Computed values

Calculations on an ultrathin sheet of ordered W0.5Mo0.5S2 (Pmma, no. 51) (2 monolayers) with PBE+D3(BJ) yield a mean distance to the nearest neighbour of 2.403 Å, a height between the outermost atoms of 9.218 Å and a mean spacing of the layers of 6.074 Å. With DFT (LDA), we obtain for an ultrathin sheet of SiP an electron affinity of 4.19 eV. Calculations on the triclinic RuP4 (001) surface (18.5 Å thin film) with DFT (LDA) yield an electron affinity of 4.95 eV. Experimentally, the (10-10) surface of GaN (P63mc) has an electron affinity of 4.06 eV ((10-10) face, scanning tunnelling spectroscopy in vacuum). With PBE0@PBE, we obtain for the GaN (10-10) surface (8.4 Å thin film) an electron affinity of 3.57 eV. With Stillinger-Weber (force field), we obtain for ordered Cd0.5Hg0.5Se0.25Te0.75 (R3m, no. 160) an elastic constant C44 of 16.33 GPa, a Poisson's ratio (Hill average) of 0.321, a longitudinal speed of sound in a polycrystal of 3.138 km/s, a transverse speed of sound in a polycrystal of 1.612 km/s and an elastic Debye temperature of 168.8 K. Calculations on Mn2Al2PbGe (P4mm) with PBE+rVV10L yield a density of states within about 0.4 eV of the Fermi level of 0.545 states/eV per atom, a spin polarisation near the Fermi level of -44.65 % and a largest spin moment on one atom of 1.745 μB. Calculations on the (110) surface of HgTe (F-43m) (11.8 Å film) with SCAN (remark: doubtful: it includes the strain energy of another functional's geometry) yield a surface energy of 0.15 J/m². Calculations on Ge2As2Te5 (P-3m1, no. 164) with HSEsol yield a computed widest gap near the Fermi level of 0.522 eV and a computed gap between filled and empty levels of 0.522 eV. With DFT (LDA), we obtain for ZrGeO4 (I-4m2) a computed widest gap near the Fermi level of 3.246 eV and a computed gap between filled and empty levels of 3.246 eV. With DFT-PBEsol, we obtain for MgAl4 (P-1, no. 2) (remark: without LO-TO splitting) a highest zone-center phonon frequency of 305 cm⁻¹. With DFT (LDA), we obtain for a neutral As interstitial in In3P2As (Pmm2) (24-atom cell, from the pure elements) (remark: doubtful: it includes the strain energy of another functional's geometry) a formation energy of 2.44 eV. Calculations on a sheet of In4BrCl3 with BLYP yield a computed band gap of 2.70 eV. Calculations on the NaTh3 (111) surface (Pm-3m, no. 221) (11.4 Å thin film) with DFT (r2SCAN) yield a work function of 3.39 eV. With rev-vdW-DF2, we obtain for MoW3Se2Te6 (Pmm2) a computed band gap of 0.71 eV. In the lab, GaTe0.5Se0.5 (alloy, monoclinic, C2/m) shows a band gap of 1.8 eV (nanostructure, photoluminescence). Calculations on Ga2TeSe (R3m) with HSE06@PBE yield a computed band gap of 0.72 eV. With DFT (r2SCAN), we obtain for the (100) surface of RuNiSi2 (P21) (4.6 Å film) a computed band gap of 0.00 eV. With DFT-PBEsol, we obtain for a neutral Ga vacancy in CsGaS2-mC16 (C2/c, no. 15) (32 atoms per supercell, pure elements as reference) (remark: doubtful: it includes the strain energy of another functional's geometry) a formation energy of 4.10 eV. Calculations on B2CTe (R3m, no. 160) with DFT (LDA) (remark: doubtful: it includes the strain energy of another functional's geometry) yield a formation energy of 0.76 eV per atom. Calculations on Sb at the Se position in VSe2 (P-3m1, no. 164) (biaxial ε_∥ = +1.5% on (0001), doping level 1/16) with PBE+D3(BJ) yield a density of states within about 0.4 eV of the Fermi level of 0.663 states/eV per atom, a spin polarisation near the Fermi level of 0.84 % and a largest spin moment on one atom of 0.912 μB. Calculations on an ultrathin sheet of ordered SnS1.75Se0.25 (Pm, no. 6) (2 monolayers) with PBE+D3(BJ) (remark: doubtful) yield an ionization potential of 6.59 eV. With HSE06@PBE, we obtain for the ordered LiTa0.5Nb0.5O3 (010) surface (Amm2, no. 38) (9.8 Å thin film) a computed band gap of 5.10 eV. With DFT (r2SCAN), we obtain for a neutral Hg vacancy in ordered Cd0.75Hg0.25S0.25Te0.5Se0.25 (Cm, no. 8) (32-atom host supercell) a mean outward shift of the defect site's first shell of neighbours of -0.218 Å and a largest shift of a host atom of 0.415 Å. With DFT-PBEsol, we obtain for the ordered Zr0.5Ti0.5Si (100) surface (P2_1/m, no. 11) (15.4 Å thin film) a surface energy of 2.03 J/m². Calculations on the ordered Hf0.5Ti0.5GeSi (110) surface (F222, no. 22) (4.3 Å thin film) with DFT-PBEsol (remark: doubtful) yield a work function of 3.79 eV.